{"compound": "AgPb2Sn2", "space_group": "Ccc2, no. 37", "method": "LAK", "remark": "doubtful: it includes the strain energy of another functional's geometry", "formation energy [eV/atom]": 0.24}
{"compound": "SrPbTi2O6", "space_group": "Pmm2, no. 25", "method": "revTPSS", "remark": "doubtful", "electron effective mass [m_e]": 0.67}
{"compound": "ZrTaSnSe6", "space_group": "P3m1, no. 156", "system": "ε = +1% along [11-20], all other strain components zero", "method": "rev-vdW-DF2", "density of states within about 0.2 eV of the Fermi level [states/eV per atom]": 0.310, "energy relative to the unstrained cell [meV/atom]": 0.820, "uniaxial stress, positive in tension [GPa]": 1.101}
{"compound": "Na2NiO2", "space_group": "Immm, no. 71", "method": "B3LYP", "theoretical band gap [eV]": 3.62}
{"compound": "Mg2CdPb", "space_group": "Pmm2, no. 25", "system": "-1% (100) biaxial strain", "method": "DFT-PBE", "mean in-plane stress, positive in tension [GPa]": -0.730}
{"compound": "Sb4S3Te3", "space_group": "Immm", "system": "at 4 GPa", "method": "DFT-PBEsol", "density of states within about 0.2 eV of the Fermi level [states/eV per atom]": 0.578}
{"compound": "In2GaFeTe6", "space_group": "P-6m2, no. 187", "method": "r2SCAN+rVV10", "density of states within about 0.2 eV of the Fermi level [states/eV per atom]": 0.441, "spin polarisation near the Fermi level [%]": 4.13, "largest spin moment on one atom [μB]": 2.818}
{"compound": "Cu2O", "space_group": "Pn-3m, no. 224", "measured": "volume = 12.97 Å³/atom (diffraction)", "method": "DFT-PBEsol", "volume [Å³/atom]": 12.6}
{"compound": "Li2GeTeO6", "space_group": "R3, no. 146", "system": "+2% (0001) biaxial strain", "method": "DFT-PBE", "hole mass (harmonic mean over directions) [m_e]": 2.554, "energy relative to the unstrained cell [meV/atom]": 5.858, "mean in-plane stress, positive in tension [GPa]": 5.063}
{"compound": "Hf2Ti3B2C3", "space_group": "Cm, no. 8", "system": "ε_biax = +1% in the (010) plane, all other strains zero", "method": "DFT-PBE", "mean distance to the nearest neighbour [Å]": 2.226, "shortest distance from C to its first shell of neighbours [Å]": 2.154, "longest distance from C to its first shell of neighbours [Å]": 2.359}
{"compound": "Sn2Ge2SSe3", "space_group": "Pm, no. 6", "system": "+2.4% (001) biaxial strain", "method": "rev-vdW-DF2", "volume [Å³/atom]": 25.7}
{"compound": "ScNbP2", "space_group": "Pmc2_1, no. 26", "method": "DFT-r2SCAN", "density of states within about 0.4 eV of the Fermi level [states/eV per atom]": 0.513}
{"compound": "face-centered cubic Sc", "measured": "volume = 23.41 Å³/atom (diffraction)", "method": "PET-OMat-S (machine-learned potential)", "volume [Å³/atom]": 24.7}
{"compound": "CaAgAs", "space_group": "P-62m", "system": "+1.6% biaxial strain in the (0001) plane", "measured": "unstrained CaAgAs (P-62m): volume = 21.32 Å³/atom (diffraction)", "method": "DFT-PBE", "volume [Å³/atom]": 22.3}
{"compound": "K2TlScBr6", "space_group": "Fm-3m", "system": "at 8 GPa", "method": "DFT (LDA)", "volume [Å³/atom]": 28.7}
{"compound": "NaLiAu2Ge2", "space_group": "Imm2, no. 44", "system": "+0.8% (100) biaxial strain", "method": "DFT-PBEsol", "volume [Å³/atom]": 18.9}
{"compound": "CaSrTi2O6", "space_group": "Pmm2", "method": "PBEsol0", "theoretical band gap [eV]": 4.28}
{"compound": "W2ZrS6", "space_group": "P3m1, no. 156", "method": "DFT (LDA)", "remark": "doubtful", "density of states within about 0.2 eV of the Fermi level [states/eV per atom]": 0.144}
{"compound": "NaAgLi2H8N4", "space_group": "C2, no. 5", "method": "vdW-DF2", "electron effective mass [m_e]": 0.56}
{"compound": "SrTaNb2C6", "space_group": "Cm", "system": "-2.4% biaxial strain in the (010) plane", "method": "DFT-PBE", "lattice constant a [Å]": 6.749, "lattice constant b [Å]": 11.82, "lattice constant c [Å]": 3.276, "density [g/cm³]": 7.048, "mean distance to the nearest neighbour [Å]": 1.724, "shortest distance from Sr to its first shell of neighbours [Å]": 2.676}
{"compound": "Nb", "measured": "volume = 18.56 Å³/atom (diffraction)", "method": "optB88-vdW", "volume [Å³/atom]": 18.3}
{"compound": "BaAlBO3F2", "space_group": "P-62c, no. 190", "system": "-0.5% (0001) biaxial strain", "measured": "unstrained BaAlBO3F2 (P-62c): a = 4.888, c = 9.403 Å (single crystal, 296 K, single-crystal X-ray diffraction)", "method": "DFT-PBEsol", "lattice constant a [Å]": 4.854, "lattice constant c [Å]": 9.376, "density [g/cm³]": 4.532, "mean distance to the nearest neighbour [Å]": 1.731, "shortest distance from O to its first shell of neighbours [Å]": 1.376, "longest distance from O to its first shell of neighbours [Å]": 1.376}
{"compound": "Cd3In2GeO8", "space_group": "Cm, no. 8", "method": "DFT-PBEsol", "formation energy [eV/atom]": -1.37}
{"compound": "SrSi2", "space_group": "P-3m1", "measured": "SrSi2 (I41/amd): formation enthalpy = -120.9 kJ/mol (298 K, Knudsen effusion mass spectrometry and weight loss)", "method": "DFT (LDA)", "formation energy [eV/atom]": -0.49}
{"compound": "WMo", "space_group": "Cmme, no. 67", "system": "-1.6% (001) biaxial strain", "method": "EAM (force field)", "energy relative to the unstrained cell [meV/atom]": 13.59, "mean in-plane stress, positive in tension [GPa]": -8.861}
{"compound": "In4AlP5", "space_group": "Imm2, no. 44", "system": "P = 2 GPa", "method": "DFT-PBE", "volume [Å³/atom]": 24.4}
{"compound": "CoRu3GeSi3", "space_group": "Pm, no. 6", "method": "PET-OMat-S (machine-learned potential)", "lowest optical phonon at the zone centre (negative if imaginary) [cm⁻¹]": 118.9}
{"compound": "Re2SSe3", "system": "free-standing 2D crystal", "method": "DFT-PBE", "remark": "doubtful", "work function [eV]": 4.10}
{"compound": "ZrTaS3Te", "space_group": "P3m1, no. 156", "method": "PBE+D3(BJ)", "density [g/cm³]": 6.459, "mean distance to the nearest neighbour [Å]": 2.570, "lattice constant a [Å]": 3.418, "lattice constant c [Å]": 12.60, "mean distance from the Ta site to its 6 nearest neighbours [Å]": 2.495}
{"compound": "V2WMoS8", "space_group": "Pmm2, no. 25", "system": "+1.5% (010) biaxial strain", "method": "r2SCAN+rVV10", "theoretical band gap [eV]": 0.00}
{"compound": "Hg2SeTe", "space_group": "C2/m, no. 12", "method": "rev-vdW-DF2", "volume [Å³/atom]": 27.1}
{"compound": "Ru3Pt2", "space_group": "P-3m1, no. 164", "system": "fixed Ru3Ni2 cell", "method": "LDA (VWN)", "density of states within about 0.2 eV of the Fermi level [states/eV per atom]": 1.122}